First-principles data

Task: estimate the BLYP result for K3NaS4O10 (Pm) (remark: doubtful).
Answer: effective mass of electrons 3.27 mₑ

In the lab, TiO2 (P42/mnm) shows a volume of 10.39 Å³/atom (300 K, diffraction).
Task: estimate the PBEsol result for TiO2-II (Pbcn) (remark: doubtful: two programs disagree under PBEsol).
Answer: average volume per atom 10.1 Å3/atom

Q: What does PBEsol give for TiZnIr2 (P4/mmm)?
A: The electronic DOS in a window of about ±0.4 eV centered on the Fermi energy is 0.189 states/eV per atom, the VRH shear modulus G is 91.53 GPa, the isotropic Young's modulus in the Voigt–Reuss–Hill (VRH) scheme is 244.8 GPa, the max. Γ phonon freq. (computed cell) is 264.3 cm^-1, the Poisson's ratio (Voigt–Reuss–Hill average) is 0.337 and the longitudinal sound speed in the polycrystalline material is 5.008 km s⁻¹.

In experiments on unstrained V3In (phase not stated), the band gap is 0 eV (a metal, no gap).
Task: estimate the HSE06 result for V3In (Pm-3n) (same cell size and shape as Ta3In).
Answer: calculated VBM–CBM gap 0.00 eV

Q: What does OFR2 give for PdPt2Bi2 (R-3m) (-1% isotropic strain within the (0001) plane)?
A: The electronic DOS in a window of about ±0.2 eV centered on the Fermi energy is 0.414 states/eV per atom, the E(ε) − E(0) is 2.124 meV atom⁻¹ and the average in-plane normal stress (+ tensile, − compressive) is -1.688 GPa.

Q: What does PBEsol give for NbIrP (P-62m)?
A: The bulk elastic modulus is 264 GPa.

Q: What does PBEsol give for β-germanium(IV) nitride?
A: The average volume per atom is 12.4 Å3/atom.

Q: What does r²SCAN give for Au2HPS4 (P1)?
A: The low-frequency dielectric constant is 5.5.

Task: estimate the PBEsol+DMFT result for VMo2TaS8 (Pmm2) (under +4.5% shear between [010] and [100]).
Answer: max. long-lived d moment (PM state) 0.292 Bohr magnetons, maximum equal-time d-shell moment 1.798 Bohr magnetons and ratio of the quasiparticle effective mass to the band mass 1.156

Q: What does SCAN+rVV10 give for InGa2B2Sb5 (R3m)?
A: The formation enthalpy is 0.28 eV atom⁻¹.

Q: What does BEEF-vdW give for InAlPAs (Pmm2) (-1.2% isotropic strain within the (010) plane)?
A: The calculated minimum direct energy gap is 0.917 eV.

Task: estimate the optB86b-vdW+SOC result for Ti2AlRh (P4/mmm).
Answer: electronic DOS in a window of about ±0.2 eV centered on the Fermi energy 1.112 states/eV per atom

Q: What does rVV10 give for TaVWRu (P4mm) (-3% uniaxial strain along [110])?
A: The calculated VBM–CBM gap is 0.00 eV.

Q: What does r²SCAN give for Cs3AuBr2 (I4/mmm)?
A: The directionally averaged hole effective mass (harmonic mean) is 0.975 mₑ.

When CuBS2 (I-42d) is measured, the optical gap is 3.61 eV (at an unstated temperature, by diffuse reflectance, on a powder).
Task: estimate the HSE06 result for CuBS2 (I-42d) (uniaxial strain ∥ [001]: +1.5%).
Answer: calculated VBM–CBM gap 2.89 eV

Q: What does r²SCAN give for AgMnInTe3 (P1) (-3% biaxial strain in the (100) plane)?
A: The magnetic moment per atom is 0.00 μ_B/atom.

Q: What does PBEsol give for TiV2TaC4 (Pmm2)?
A: The formation enthalpy is -0.66 eV atom⁻¹.

Experiment gives MgTe (P63mc) a volume of 33.00 Å³/atom (diffraction).
Q: What does PET-MAD-S 1.6 (machine-learned potential) give for zinc-blende magnesium telluride?
A: The average volume per atom is 33.7 Å3/atom.

Task: estimate the TM result for Hf2Si (dihafnium silicide) (I4/mcm) (uniaxial strain ∥ [110]: -1%).
Answer: average volume per atom 18.1 Å3/atom

Q: What does PBEsol give for Sb2S5 (diantimony pentasulfide) (Fdd2)?
A: The average volume per atom is 36.1 Å3/atom.

Task: estimate the LDA result for Cd2STe (Pmn2_1) (under 1.5 GPa) (remark: without LO-TO splitting).
Answer: highest Γ-point phonon frequency 290 cm^-1

Task: estimate the r²SCAN result for HfNi6Al (P4/mmm).
Answer: formation enthalpy -0.45 eV atom⁻¹

Q: What does DD-RSH-CAM give for Sn2HfGeAs4 (Cm)?
A: The calculated VBM–CBM gap is 0.69 eV.

Task: estimate the optB86b-vdW result for CuAg (P6/mmm).
Answer: electronic DOS in a window of about ±0.2 eV centered on the Fermi energy 0.310 states/eV per atom

Task: estimate the r²SCAN result for Ta2V2W3 (R-3m).
Answer: resistivity ρ at 300 K 12.3 μΩ cm

Task: estimate the mBJ result for CdInSbS (R3m).
Answer: effective mass of electrons 0.13 mₑ

Q: What does PET-OMat-S (machine-learned potential) give for Ti2AlSiGe (Imm2)?
A: The formation enthalpy is -0.49 eV atom⁻¹.

Task: estimate the r²SCAN result for CdTa2O6 (cadmium metatantalate) (Imm2).
Answer: minimum optical phonon frequency ω_min at the Γ point (imaginary modes negative) 67.92 cm^-1

Task: estimate the PBEsol result for TiPtSi (F-43m) (+2% isotropic strain within the (110) plane).
Answer: E(ε) − E(0) 11.75 meV atom⁻¹ and average in-plane normal stress (+ tensile, − compressive) 5.708 GPa

Task: estimate the PBEsol result for Ni5Tl (Cmmm) (remark: without LO-TO splitting).
Answer: highest Γ-point phonon frequency 260 cm^-1

In experiments on Al0.5In0.5N (alloy, wurtzite, P63mc), the optical gap is 2.56 eV (film, sputtered on sapphire, degenerate n-type 10^20-10^21 cm-3, Burstein-Moss shifted).
Task: estimate the PBEsol result for InAlN2 (P3m1) (uniaxial strain ∥ [1-100]: +1.6%).
Answer: calculated VBM–CBM gap 0.89 eV

Task: estimate the PBEsol result for La6MoO12 (R-3) (+1.5% isotropic strain within the (10-10) plane).
Answer: E(ε) − E(0) 4.293 meV atom⁻¹ and average in-plane normal stress (+ tensile, − compressive) 2.864 GPa